formula; symmetry; system; experiment; theory; remark; result
GaTe; -; 2D sheet, on the lattice of GaSe; -; LAK; -; E_vac − E_CBM 3.47 eV
CdPb5O6; -; 2D sheet, +1% uniaxial strain in its plane, at right angles to a shortest lattice vector; -; HSE06@PBE; -; calculated minimum vertical band gap 3.273 eV
Na2O; Pn-3m; -; Na2O (Fm-3m): volume = 14.25 Å³/atom (diffraction); PET-OMAD-S (machine-learned potential); -; V/N 20.8 Å^3/atom
MgZnGe2O6; R3; -; -; mBJ; -; orientationally averaged effective hole mass (harmonic average) 2.259 mₑ
TiTa2Nb3N6; Cm; +4.5% shear strain between [001] and [010]; -; WC; -; density of electronic states g(E) within roughly 0.4 eV on either side of the Fermi level 0.359 states/eV per atom
Pb2NbSnO6; P4/mmm; at 2.5 GPa; -; DFT (PBE); -; "unit-cell edge length a 4.108 Å; unit-cell parameter c 8.209 Å; mass density 8.654 g/cm³; mean distance to the closest neighbouring atom 2.196 Å; mean bond length between the Nb site and its 6 nearest neighbours 2.028 Å"
InGaSeTe; P-6m2; +1% biaxial strain in the (0001) plane; -; PET-OMat-S+D3(BJ) (machine-learned potential); without LO-TO splitting; highest optical phonon frequency at Γ 266 cm⁻¹
Hf2SnGeO8; Cmmm; +1% biaxial strain in the (001) plane, other dimensions held; -; DFT (PBEsol); -; "mean distance to the closest neighbouring atom 1.992 Å; shortest Sn–neighbor distance in the first coordination shell 2.057 Å; maximum first-shell bond length around tin 2.105 Å"
KCuO; I4/mmm; -; volume = 19.82 Å³/atom (diffraction); DFT (PBEsol); -; V/N 19.1 Å^3/atom
GePb2; P-3m1; -; -; PET-OMat-S (machine-learned potential); -; "G_VRH 11.30 GPa; Young's modulus E in the Hill approximation 30.21 GPa; elastic modulus C11 45.37 GPa; elastic modulus C12 22.04 GPa; elastic modulus C13 23.38 GPa; elastic modulus C33 48.98 GPa"
ordered W0.5Mo0.5N; P63/mmc; -1.5% biaxial strain in the (0001) plane; -; r2SCAN meta-GGA; -; V/N 9.9 Å^3/atom
Co; Fm-3m; -; "Young's modulus = 199.7 GPa (β (fcc), 298 K), C11 = 225 GPa (298 K); Co (hcp, P63/mmc): shear modulus = 76.4 GPa"; DFT (PBE); -; "density of electronic states g(E) within roughly 0.2 eV on either side of the Fermi level 1.172 states/eV per atom; average band velocity magnitude at EF 3.740 10⁵ m/s; spin polarization near EF -73.64 %; G_VRH 100.6 GPa; Young's modulus E in the Hill approximation 261.6 GPa; elastic modulus C11 293.5 GPa"
Pb2ZrRuO6; R3m; -; -; MACE-MPA-0 (machine-learned potential); without LO-TO splitting; highest optical phonon frequency at Γ 738 cm⁻¹
ordered Bi2Se1.5Te1.5; Pm; +0.5% biaxial strain in the (001) plane; -; PBE+D3(BJ); -; "maximum first-shell bond length around tellurium 3.323 Å; strain along the (001) plane normal -0.588 %"
NbTiSe3Te; P3m1; +1.5% biaxial strain in the (0001) plane; -; LDA+SOC; -; density of electronic states g(E) within roughly 0.2 eV on either side of the Fermi level 0.922 states/eV per atom
BaAl2HfO6; R32; at 12 GPa; -; GW (G0W0 from PBE); -; calculated minimum vertical band gap 4.837 eV
Ba2LaTaO6; Fm-3m; -; -; DFT (PBEsol); -; "G_VRH 48.82 GPa; Young's modulus E in the Hill approximation 130.8 GPa; elastic modulus C11 272.0 GPa; elastic modulus C12 68.53 GPa; elastic modulus C44 28.40 GPa"
HfZr2Si3C6; P31m; on the lattice of HfTi2Si3C6; -; DFT (PBE); -; "mean distance to the closest neighbouring atom 1.908 Å; mean bond length between the Zr site and its 4 nearest neighbours 2.090 Å"
CdHgSTe; R3m; at 0.5 GPa; -; DFT (PBEsol); -; volumetric strain -1.023 %
YbPd2Pb2; I4/mmm; -; -; DFT (PBEsol); -; density of electronic states g(E) within roughly 0.2 eV on either side of the Fermi level 0.440 states/eV per atom
ordered W0.25Mo0.75Se2; Pmm2; +1.5% biaxial strain in the (010) plane; -; rev-vdW-DF2; -; V/N 21.0 Å^3/atom
InSb; -; on the lattice of GaSb; "unstrained InSb (F-43m): shear modulus = 22.1 GPa (isotropic average of measured elastic constants), C12 = 36.45 GPa (300 K, ultrasound), C44 = 30.19 GPa (single crystal, 298 K); unstrained InSb (zincblende, F-43m): Young's modulus = 61.9 GPa (isotropic polycrystal average), C11 = 67 GPa (single crystal, 298 K, adiabatic)"; DFT (PBE); -; "G_VRH 17.65 GPa; Young's modulus E in the Hill approximation 49.60 GPa; elastic modulus C11 101.3 GPa; elastic modulus C12 80.40 GPa; elastic modulus C44 25.07 GPa"
InGaAl2Sb4; P-4m2; -1% uniaxial strain along [110]; -; DFT (PBE); -; average lateral strain 0.325 %
Ti3MoN2; Imm2; -3% biaxial strain in the (100) plane, other dimensions held; -; DFT (PBEsol); -; "energy relative to the unstrained structure 31.54 meV per atom; mean biaxial stress (tension positive) -14.66 GPa"
Al3PAs2; Imm2; +2% uniaxial strain along [010]; -; DFT (PBEsol); -; static dielectric constant 11.3
shandite-type Rh3Pb2Se2; -; -; -; r2SCAN meta-GGA; -; V/N 20.1 Å^3/atom
TaNb2P3; P-6m2; -; -; r2SCAN meta-GGA; -; heat of formation -1.07 eV atom⁻¹
calcium-ferrite-type CaCr2O4; -; -; a = 9.094, b = 2.96, c = 10.639 Å (diffraction, on the paper's own axes); PBE+U; -; "unit-cell edge length a 9.190 Å; b-axis lattice constant 3.033 Å; unit-cell parameter c 10.78 Å"
ordered Si0.5Ge0.5; P63mc; started as P63mc; -; Tersoff (force field); -; B0 86 GPa
Mn2Os2O9; Fdd2; -; -; r2SCAN meta-GGA; -; magnetization M 0.00 μ_B/atom
AgSbS2; R3m; -; -; DFT (PBE); -; B0 56 GPa
ordered W0.5Mo0.5Rh3; P-6m2; -; -; MACE-MPA-0 (machine-learned potential); -; "G_VRH 149.8 GPa; Young's modulus E in the Hill approximation 387.8 GPa; elastic modulus C11 551.4 GPa; elastic modulus C12 209.8 GPa; elastic modulus C13 197.2 GPa; elastic modulus C33 523.2 GPa"